Computed values

PET-OMat-S (machine-learned potential) run on MgB (space group R-3m) finished: volume = 12.6 Å³/atom
HSE06 hybrid DFT run on Pb4CdS3Se2 (space group I4mm), on the lattice of Pb4MgS3Se2 finished: calculated smallest direct gap = 1.026 eV
r2SCAN meta-GGA run on trigonal Cu3Rh2Pt (space group No. 156) finished: energy of formation = 0.03 eV/atom
HSE06 hybrid DFT run on K2AuBrCl3 (space group Amm2) finished: energy of formation = -1.27 eV/atom
DFT (PBEsol) run on monoclinic Mg4ZnCdO6 (space group No. 12) finished: volume = 10.0 Å³/atom
SevenNet-0+D3(BJ) (machine-learned potential) run on hexagonal CaAgSb (space group No. 186) (remark: without LO-TO splitting) finished: top optical phonon = 163 cm-1
r2SCAN+rVV10 run on GeSb2Te4 (space group R3m), +1% uniaxial strain along [11-20] (remark: without LO-TO splitting) finished: top optical phonon = 184 cm-1; vs measured: GeSb2Te4 (alloy, R-3m): highest zone-centre phonon = 172.5 cm⁻¹ (film, Raman scattering at 633 nm)
r2SCAN+D3(BJ) run on trigonal ZrSn2S3Se3 (space group No. 156), -0.5% equibiaxial strain in (0001) finished: volume = 24.4 Å³/atom
RS-DDH run on hexagonal strontium telluride (SrTe) (space group No. 194) finished: calculated band gap = 2.83 eV; vs measured: SrTe (Fm-3m): smallest direct gap = 3.6 eV (optical spectroscopy)
HSE06+D3(BJ) run on NbW2S4Te2 (space group Cm), at 4.5 GPa finished: density of states within about 0.2 eV of the Fermi level = 0.337 states/eV per atom
DFT (PBEsol) run on trigonal Ag3AlGa2Se6 (space group No. 157) finished: elastic Debye temperature = 209.1 K
PBEsol+DMFT run on rhombohedral Ti3C2 (space group No. 160) finished: largest lasting moment of a d shell in the paramagnet = 0.111 μB, largest instantaneous moment of a d shell = 1.550 μB, mass enhancement of the quasiparticles = 1.115